First-principles data

At the DFT-HSE06 level, a neutral Ir interstitial in Sr3NiIrO6 (space group R-3c) (44-atom cell) shows a computed largest Eg near the Fermi energy of 1.399 eV, a computed energy gap between occupied and unoccupied states of 0.205 eV, a net μ_spin per cell of 11 μ_B and a maximum site-projected spin moment of 1.728 μ_B.
At the r²SCAN-L level, ordered PbSn2Se2.5Te0.5 (space group P3m1, No. 156) shows a computed largest Eg near the Fermi energy of 0.357 eV and a computed energy gap between occupied and unoccupied states of 0.357 eV.
According to DFT-HSE06, the Sb(Sn) defect in ordered CaSn0.5Ge0.5Te2 (space group P2/m, No. 10) (1 of 4 replaced) (remark: doubtful: a hybrid seldom loses a moment, so this one has probably kept a false state from its start) has a computed largest Eg near the Fermi energy of 1.135 eV, a computed energy gap between occupied and unoccupied states of 0.000 eV, a net μ_spin per cell of 0.000 μ_B and a maximum site-projected spin moment of 0.000 μ_B.
At the HSE12 level, the Ca(K) defect in RuK2F2Cl4 (space group C2/m, No. 12) (1 of 8 replaced) (remark: doubtful) shows a computed largest Eg near the Fermi energy of 0.912 eV.
At the DFT-r2SCAN level, Sr3Fe3Si2NbO14 (space group P321) (remark: not the ground state) shows a computed largest Eg near the Fermi energy of 1.821 eV and a computed energy gap between occupied and unoccupied states of 1.821 eV.
According to DFT-HSE06, S substituting for P (site 5 of 5) in Ga2AlB2P5 (space group Cm) (10% S) has a computed largest Eg near the Fermi energy of 1.233 eV and a computed energy gap between occupied and unoccupied states of 0.000 eV.
According to DFT-HSE06, HgAcO6I (space group P312, No. 149) has a computed largest Eg near the Fermi energy of 3.133 eV and a computed energy gap between occupied and unoccupied states of 3.133 eV.
At the DFT-HSE06 level, the Se(N) defect (site 2 of 2) in orthorhombic magnesium silicon nitride (space group Pna2_1, No. 33) (6.25% Se doping) shows a computed largest Eg near the Fermi energy of 2.832 eV, a computed energy gap between occupied and unoccupied states of 1.461 eV, a net μ_spin per cell of 1 μ_B and a maximum site-projected spin moment of 0.085 μ_B. Measurements on undoped MgSiN2 (wurtzite-type superstructure, orthorhombic, Pna21) find a band gap of 5.6 eV (powder, X-ray absorption and emission spectroscopy).
At the DFT-HSE06 level, the neutral V(Ca) defect in AgLaCaSe3 (space group P2_1/m, No. 11) (24-atom simulation cell) shows a computed largest Eg near the Fermi energy of 1.426 eV and a computed energy gap between occupied and unoccupied states of 0.000 eV.
According to DFT-PBEsol, the Al(Ta) defect in ferroelectric lithium tantalate (1 of 8 replaced) has a computed largest Eg near the Fermi energy of 3.176 eV and a computed energy gap between occupied and unoccupied states of 0.197 eV. Experimentally, undoped LiTaO3 (R3c) has a band gap of 4.8 eV (powder, UV-vis diffuse reflectance).
According to B1WC, Lu substituting for Zr in monoclinic ZrO2 (space group P21/c) (25% Lu) has a computed largest Eg near the Fermi energy of 3.872 eV, a computed energy gap between occupied and unoccupied states of 0.000 eV, a net μ_spin per cell of 1 μ_B and a maximum site-projected spin moment of 0.321 μ_B. In experiments on undoped ZrO2 (monoclinic, P21/c), the band gap is 5.83 eV (direct).
According to DFT-HSE06, the neutral Rb(Ca) defect in MgCaRb2Sb2 (space group P-4m2, No. 115) (24-atom simulation cell) has a computed largest Eg near the Fermi energy of 1.099 eV, a computed energy gap between occupied and unoccupied states of 0.000 eV, a net μ_spin per cell of 1 μ_B and a maximum site-projected spin moment of 0.154 μ_B.